formula	symmetry	system	method	remark	result	observed
Cd3ZnTe2Se2	Cm	P1 order with 50% unlike pairs	vdW-DF	-	calculated band gap 0.7 eV	-
MnTe2	Cmce	-	r2SCAN+rVV10	-	volume 27 Å³/atom	MnTe2 (Pa-3): volume 27.89 Å³/atom (diffraction)
CaMgPd2Si2	P-3m1	ε = +1% along [11-20], all other strain components zero	r2SCAN	-	mean distance to the nearest neighbour 2.628 Å; shortest distance from Mg to its first shell of neighbours 2.738 Å; longest distance from Mg to its first shell of neighbours 2.862 Å	-
TiCrSb	Pnma	at the lattice parameters of ZrCrSb	r2SCAN	doubtful	calculated band gap 0.0 eV	-
Zr3Ga3Al2	Pmmm	+1.5% biaxial strain in the (100) plane	HSE06	-	calculated band gap 0.0 eV	-
Rb3PoF	Pm-3m	-	mBEEF	-	energy of formation -1.8 eV/atom	-
CsKInBi	R3m	P = 1.5 GPa	BLYP	-	mean electron mass 0.50 m_e	-
Rh2CoPtAl4	R-3m	-	PBEsol	-	transverse speed of sound in a polycrystal 2.508 km/s; elastic Debye temperature 357.8 K	-
Cs2TlCl5	I4mm	-	r2SCAN+D3(BJ)	-	median energy of the optical transitions 9.517 eV	-
C6Cl2N2S4	P2_1/c	(001) in-plane biaxial strain of +2.4%	r2SCAN+D3(BJ)	-	mean electron mass 1.64 m_e	-
SbGa3Se6	P2_1/m	at the lattice parameters of SbAs3Se6	r2SCAN+D3(BJ)	-	mean distance to the nearest neighbour 2.453 Å; mean distance from the Ga site to its first shell of neighbours 2.628 Å	-
ScBiSb2S3Te3	Pm	-	MN12-SX	doubtful	onset of strong absorption (10 per μm) 1.724 eV	-
perovskite KUO3	-	-	HSE06	-	largest spin moment on one atom 0.870 μB	ordered moment 0.2 μB (for U, roughly, at a low temperature, by neutron diffraction, on a powder)
La2CF2	R-3m	-	rev-vdW-DF2	-	volume 19 Å³/atom	-
SiO2	P6_322	-	non-SCC DFTB (tight binding)	-	volume 15 Å³/atom	SiO2 (P3121): volume 12.58 Å³/atom (diffraction)
TiNb4	I4/m	-	PET-MAD-S 1.6 (machine-learned potential)	-	elastic constant C44 16.98 GPa; Poisson's ratio (Hill average) 0.418; longitudinal speed of sound in a polycrystal 4.377 km/s; transverse speed of sound in a polycrystal 1.644 km/s; elastic Debye temperature 211.8 K	-